B3LYP gives CePO4 (cerium phosphate) [#14] a formation energy of -3.3 eV per atom. Measurements on it find a formation enthalpy of -1939 kJ/mol (monoclinic).
SCAN predicts that CsCl-type ammonium chloride [#215] has a formation energy of -0.7 eV per atom. Experiment gives NH4Cl (sal ammoniac, Pm-3m) a formation enthalpy of -75.15 kcal/mol.
r2SCAN0 predicts that Ni3Sn-type lanthanum trialuminide has a formation energy of -0.6 eV per atom. As measured, it has a formation enthalpy of -176 kJ/mol (powder, direct calorimetry).
PBE0 gives BFe14Y2 [#136] a formation energy of -0.1 eV per atom.
HSE06, corrected for spin-orbit coupling predicts that mullite-type Bi2Ga4O9 has a formation energy of -1.6 eV per atom.
vdW-DF-cx predicts that Mo4O15Y2 [#14] has a formation energy of -2.5 eV per atom.
vdW-DF3-opt2 predicts that zircon terbium vanadate has a formation energy of -3.2 eV per atom.
HSEsol gives RhGe (rhodium germanide) [#62] a formation energy of -0.8 eV per atom. Experiment gives RhGe (Pnma) a formation enthalpy of -110 kJ/mol (by direct synthesis calorimetry).
MS2 predicts that tetragonal Br5CsPb2 [#140] has a formation energy of -1.2 eV per atom.
r2SCAN0 gives K2Si4O9 [P63/m] a formation energy of -2.9 eV per atom. In the lab, K2Si4O9 (β) shows a formation enthalpy of -4330.4 kJ/mol (298 K).
AM05 gives EuSe2 (europium diselenide) [#140] a formation energy of -1.4 eV per atom.
revPBE+D3 predicts that spinel tin nitride has a formation energy of 0.1 eV per atom.
B3LYP predicts that Cr5Ge3 [#140] has a formation energy of 0.1 eV per atom.
PBEsol gives PtHg [P4/mmm] a formation energy of 0.0 eV per atom.
vdW-DF3-opt2 predicts that Fe3Si [Fm-3m] has a formation energy of -0.3 eV per atom. In experiments on it, the formation enthalpy is -93.8 kJ/mol, or -0.243 eV/atom (298 K).
BEEF-vdW predicts that ClO3PbV [#62] has a formation energy of -1.9 eV per atom.
PBE0 gives W10O29 [P2/m] a formation energy of -2.1 eV per atom. When it is measured, the formation enthalpy is -16200 kJ/mol for W20O58 (monoclinic).
MS2 predicts that Fe2CoGa [F-43m] has a formation energy of -0.1 eV per atom.
r2SCAN0 predicts that La2Zr2O7 [Fd-3m] has a formation energy of -3.9 eV per atom. When it is measured, the formation enthalpy is -4102 kJ/mol (powder, 298 K, high-temperature oxide melt drop solution calorimetry).
r2SCAN0 predicts that TiBr4 (titanium tetrabromide) [#205] has a formation energy of -1.4 eV per atom. Measurements on TiBr4 (Pa-3) find a formation enthalpy of -616.7 kJ/mol (298 K).
vdW-DF2 predicts that YAuGe [P63mc] has a formation energy of -0.7 eV per atom.
PBE+U predicts that monoclinic tungsten dioxide has a formation energy of -2.2 eV per atom. Experiment gives WO2 (P21/c) a formation enthalpy of -562.8 kJ/mol.
PBE gives Li2SiO3 (lithium metasilicate) [#36] a formation energy of -2.5 eV per atom. When Li2SiO3 (Cmc21) is measured, the formation enthalpy is -1648.1 kJ/mol (298 K).
optB88-vdW predicts that K2SO4 [Pnma] has a formation energy of -2.0 eV per atom. Experiment gives it a formation enthalpy of -1438 kJ/mol, or -2.129 eV per atom.